Computed values

According to DFT (r2SCAN), rock-salt zirconium monosulfide in Fm-3m has a volume of 17.8 Å³/atom. As measured, ZrS (P4/nmm) has a volume of 19.88 Å³/atom (diffraction).
According to DFT (r2SCAN), B3CNi8 in P422 (under biaxial strain of +2.4% in the (110) plane) has a volume of 8.7 Å³/atom.
According to DFT (r2SCAN), intermetallic Ta2Nb7 in C2/m (under an applied pressure of 4 GPa) has a volume of 17.7 Å³/atom.
At the hybrid DFT (HSE06) level, PdPtSi2 (palladium platinum silicide) in P4mm (+1% uniaxial deformation along [100]) shows a volume of 14.2 Å³/atom.
According to PET-MAD-S 1.6 (machine-learned potential), Ag2CuSSiTe3 in Cm has a volume of 26.3 Å³/atom.
At the r2SCAN+rVV10 level, rutile tin dioxide (+1.6% uniaxial deformation along [110]) shows a volume of 12.1 Å³/atom. Experiment gives unstrained SnO2 (P42/mnm) a volume of 11.91 Å³/atom (diffraction).
At the MACE-MPA-0 (machine-learned potential) level, CaSnCl6 (calcium tin chloride) in P312 shows a volume of 28.0 Å³/atom.
According to DFT-PBEsol, MgHg3Te4 (magnesium mercury telluride) in R3m has a volume of 34.4 Å³/atom.
According to DFT-PBEsol, AuSbSe in C2/m (under an applied pressure of 4 GPa) has a volume of 22.9 Å³/atom.
According to DFT-PBEsol, γ-MoNi3 (under biaxial strain of +1.6% in the (001) plane) has a volume of 11.7 Å³/atom. Experimentally, unstrained MoNi3 (Pmmn) has a volume of 11.90 Å³/atom (diffraction).
At the hybrid DFT (HSE06) level, Na2TaNbO6 in Imm2 shows a volume of 12.3 Å³/atom.
According to rVV10, Hf2TaTe6 (hafnium tantalum telluride) in C2/m has a volume of 30.8 Å³/atom.
At the r2SCAN+rVV10 level, SSe7Sn3Zr in Cm shows a volume of 26.0 Å³/atom.
According to DFT-PBEsol, Ca4NiSe5 (calcium nickel selenide) in R-3m has a volume of 23.0 Å³/atom.
At the PET-OMat-S (machine-learned potential) level, RhPd3 in Cmmm shows a volume of 14.9 Å³/atom.
According to DFT (r2SCAN), intermetallic Nb4CoPt3Al4 in Pm has a volume of 15.5 Å³/atom.